{"compound": "YScTa2Ga4As4", "space_group": "No. 21", "system": "+1% uniaxial deformation along [100]", "method": "PBEsol", "atomic volume [A^3/atom]": 17.3}
{"compound": "Ti3NbCo8", "space_group": "No. 160", "system": "+3% biaxial strain in (11-20), no Poisson relaxation", "method": "PBEsol", "density of states within about 0.4 eV of the Fermi energy [states/eV per atom]": 1.555, "strain energy [meV/atom]": 32.60, "half-trace of the in-plane stress tensor (compression negative) [GPa]": 14.47}
{"compound": "zinc-blende gallium bismide", "method": "PBEsol", "atomic volume [A^3/atom]": 31.8}
{"compound": "PbHg2SSe2", "space_group": "No. 164", "method": "r2SCAN", "density of states within about 0.2 eV of the Fermi energy [states/eV per atom]": 0.137}
{"compound": "Te2SeO9", "space_group": "No. 164", "system": "at p = 16 GPa", "method": "PBE", "remark": "doubtful", "a-axis lattice constant [Å]": 5.176, "length of lattice vector c [Å]": 6.339, "mean nearest-neighbour distance [Å]": 1.801, "min. Se–1NN distance [Å]": 1.759, "distance from Se to its farthest first-shell neighbor [Å]": 1.759}
{"compound": "Cd2Zn2S3Se", "space_group": "No. 156", "system": "+3% (0001) biaxial strain", "method": "PBEsol", "remark": "without LO-TO splitting", "highest-frequency Γ mode without LO–TO splitting [cm-1]": 322}
{"compound": "Al3NP2", "space_group": "I-4m2", "method": "PBEsol", "remark": "doubtful", "hole eff. mass (directional harmonic avg.) [m_e]": 0.360}
{"compound": "PbGeCTe", "space_group": "No. 156", "method": "RPBE", "calculated energy band gap [eV]": 0.00}
{"compound": "scandium orthoaluminate (ScAlO3)", "space_group": "No. 140", "method": "PBE", "remark": "doubtful", "hole eff. mass (directional harmonic avg.) [m_e]": 1.113}
{"compound": "NiCu2Ti", "space_group": "No. 216", "method": "PBE", "atomic volume [A^3/atom]": 12.7}
{"compound": "Hf2CoPt3Si4", "space_group": "No. 115", "system": "+1.5% (001) biaxial strain", "method": "PBE", "net magnetization [μ_B/atom]": 0.08}
{"compound": "YNb", "space_group": "No. 187", "method": "PBEsol", "remark": "without LO-TO splitting", "highest-frequency Γ mode without LO–TO splitting [cm-1]": 153}
{"compound": "Sr2CaHf3O9", "space_group": "P4/mmm", "method": "SevenNet-l3i5 (machine-learned potential)", "atomic volume [A^3/atom]": 14.1}
{"compound": "monostrontium ruthenate (SrRuO3)", "space_group": "No. 140", "system": "+2.4% (001) biaxial strain", "method": "vdW-DF-cx", "net magnetization [μ_B/atom]": 0.26, "measured": "unstrained SrRuO3 (GdFeO3-type orthorhombic perovskite, Pnma): saturation moment per atom 0.32 μB (approximate)"}
{"compound": "MgCdPb2O4", "space_group": "I4mm", "system": "+1.6% biaxial strain in the (001) plane", "method": "r2SCAN+rVV10", "atomic volume [A^3/atom]": 17.8}
{"compound": "Ni3AgCuIn", "space_group": "No. 187", "system": "at p = 10 GPa", "method": "PET-OMat-S (machine-learned potential)", "atomic volume [A^3/atom]": 13.0}
{"compound": "KMgNiO6I", "space_group": "No. 149", "system": "+3.6% (0001) biaxial strain", "method": "PBEsol", "atomic volume [A^3/atom]": 16.0}
{"compound": "NiCo2S4", "space_group": "C2/m", "method": "r2SCAN+rVV10", "atomic volume [A^3/atom]": 13.9}
{"compound": "CeOTe", "space_group": "No. 216", "method": "PBE", "remark": "without LO-TO splitting", "highest-frequency Γ mode without LO–TO splitting [cm-1]": 176}
{"compound": "cubic perovskite calcium zirconium trioxide", "method": "PBE", "calculated minimum direct band gap [eV]": 3.658}
{"compound": "AlSb", "space_group": "F-43m", "method": "PBE", "remark": "doubtful: it includes the strain energy of another functional's geometry", "E_f [eV/atom]": -0.17, "measured": "formation enthalpy -50.4 kJ/mol"}
{"compound": "niobium monophosphide (NbP)", "space_group": "No. 194", "system": "starting from the NiAs-type structure", "method": "r2SCAN", "remark": "doubtful", "⟨vF⟩ [10⁵ m/s]": 3.012}
{"compound": "Hf2WPtSi4", "space_group": "No. 6", "method": "PBE", "density of states within about 0.2 eV of the Fermi energy [states/eV per atom]": 0.371}
{"compound": "TiNbSi2", "space_group": "No. 71", "method": "PBEsol", "atomic volume [A^3/atom]": 14.8}